PET-OMAD-S (machine-learned potential) run on tetragonal Pb2ZrTiO6 in I4mm, +1% (001) biaxial strain finished: strain energy per atom = 1.811 meV per atom, mean in-plane stress σ∥ (positive = tensile) = 2.204 GPa
DFT (PBEsol) run on C15 TiCo2 (remark: without LO-TO splitting) finished: highest optical phonon frequency at Γ = 393 cm-1
DFT (PBEsol) run on MgSb2TiS6 in R3 finished: lattice parameter a = 6.602 Å, c = 17.11 Å, calculated density = 3.918 g/cm^3, ⟨dNN⟩ = 2.476 Å
hybrid DFT (HSE06) run on galena (PbS) in Fm-3m finished: calculated Eg = 0.98 eV; vs expt.: band gap = 0.41 eV (cubic, 298 K)
DFT (PBE) run on trigonal YOF, +1.2% (0001) biaxial strain finished: average electron effective mass = 1.34 m0
DFT (PBEsol) run on orthorhombic ordered PdGe0.5Si0.5 in Pmc21, +1% [001] uniaxial strain finished: lattice parameter a = 3.489 Å, b-axis length = 6.152 Å, c = 5.676 Å, calculated density = 8.548 g/cm^3, ⟨dNN⟩ = 2.458 Å, minimum distance from Pd to its nearest neighbors = 2.425 Å
DFT (PBEsol) run on trigonal TaNbVN3 in P3m1, +2% [1-100] uniaxial strain finished: density of states within about 0.2 eV of the Fermi energy = 0.123 states/eV per atom
rVV10 run on Ti2CS2 in I4/mmm finished: calculated Eg = 0.00 eV
DFT (r2SCAN) run on Ru2PtNi in P4mm, +2.4% biaxial strain in the (001) plane finished: density of states within about 0.2 eV of the Fermi energy = 1.253 states/eV per atom, mean Fermi velocity ⟨vF⟩ = 3.693 10⁵ m/s, strain energy per atom = 17.02 meV per atom, mean in-plane stress σ∥ (positive = tensile) = 8.463 GPa
HSEsol run on rhombohedral VCr2AlO6 in R3 (remark: not the ground state) finished: net magnetization = 0.80 Bohr magnetons per atom
DFT (PBEsol) run on trigonal MnPdTe2 in P-3m1, -1% [0001] uniaxial strain finished: average strain perpendicular to the loading direction = 0.414 %
DFT (LDA) run on SnO2 in P6422 finished: calculated lowest direct band-gap energy E_dir = 1.882 eV; vs expt.: SnO2 (rutile, P42/mnm): band gap = 3.5 eV
DFT (PBEsol) run on rhombohedral InAlB2N4 in R3m (remark: doubtful) finished: reciprocal of the direction-averaged inverse hole effective mass = 0.820 m0
MACE-MPA-0 (machine-learned potential) run on MgPbGe2N4 in Cm, at 7.5 GPa finished: mean atomic volume = 13.2 Å^3/atom
BLYP run on hexagonal Ta2TiN3 in P-6m2, at 4 GPa finished: mean atomic volume = 10.8 Å^3/atom
PBE+D3(BJ) run on WMoSe4 in Pmmn, -4.5% uniaxial strain along [001], other dimensions held finished: ⟨dNN⟩ = 2.498 Å, minimum distance from W to its nearest neighbors = 2.499 Å, maximum first-shell W–neighbour separation r_max = 2.527 Å
DFT (PBE) run on hexagonal Sc2GaN3 in P-6m2, ordered P3m1 structure with 33% unlike-atom pairs finished: mean atomic volume = 12.9 Å^3/atom
DFT (PBEsol) run on hexagonal VN in P63/mmc, at 9 GPa (remark: doubtful) finished: mean Fermi velocity ⟨vF⟩ = 2.453 10⁵ m/s
DFT (PBE) run on tetragonal PtFe in P4/mmm finished: net magnetization = 1.44 Bohr magnetons per atom; vs expt.: Fe0.5Pt0.5 (alloy, Fm-3m): saturation moment per atom = 1.48 μB (4.2 K, magnetization)
PET-OMAD-S (machine-learned potential) run on Ti2MoVSi4 in Pmmm finished: lowest zone-center optical phonon frequency (negative if imaginary) = -90.78 cm-1
DFT (PBEsol) run on tetragonal ordered Hf0.25Zr0.75O2 in I-42m finished: mean atomic volume = 11.1 Å^3/atom
GFN1-xTB (tight binding) run on wurtzite Si0.5Ge0.5 in P63mc, +1% [1-100] uniaxial strain finished: lowest zone-center optical phonon frequency (negative if imaginary) = 62.40 cm-1
EAM (force field) run on NiAg in P-6m2 finished: lowest zone-center optical phonon frequency (negative if imaginary) = 94.98 cm-1
DFT (LDA) run on orthorhombic AuSn4 in Ccce, +2.4% [001] uniaxial strain (remark: doubtful) finished: strain energy per atom = 3.368 meV per atom
DFT (PBE) run on tetragonal LiCuCl2 in P4/mmm finished: lowest zone-center optical phonon frequency (negative if imaginary) = 14.41 cm-1
GW (G0W0@PBE) run on trigonal ordered Mg0.25Zn0.75O in P3m1, -2% [0001] uniaxial strain finished: calculated Eg = 2.59 eV; vs expt.: Mg0.25Zn0.75O (alloy, wurtzite, P63mc): band gap = 3.8 eV (film, 300 K, optical absorption)
MACE-MPA-0 (machine-learned potential) run on 4H-Ag, -0.75% [1-100] uniaxial strain finished: mean atomic volume = 18.0 Å^3/atom; vs expt.: unstrained Ag (P63/mmc): volume = 18.04 Å³/atom (diffraction)
DFT (PBEsol) run on cubic Ga4As3N in P-43m finished: calculated density = 5.554 g/cm^3, ⟨dNN⟩ = 2.198 Å, lattice parameter a = 5.369 Å, average nearest-neighbor distance at the 4-coordinate N site = 2.062 Å
DFT (PBE) run on ZrVMn in Imma finished: mean atomic volume = 15.4 Å^3/atom
DFT (LDA) run on orthorhombic KCoO2 in Cmme, +2% (001) biaxial strain finished: average electron effective mass = 3.05 m0
DFT (LDA) run on orthorhombic Mg3SSe2 in Imm2 (remark: doubtful; without LO-TO splitting) finished: highest optical phonon frequency at Γ = 342 cm-1
MACE-MPA-0 (machine-learned potential) run on trigonal Sn3N4 in P31c finished: C44 = 38.04 GPa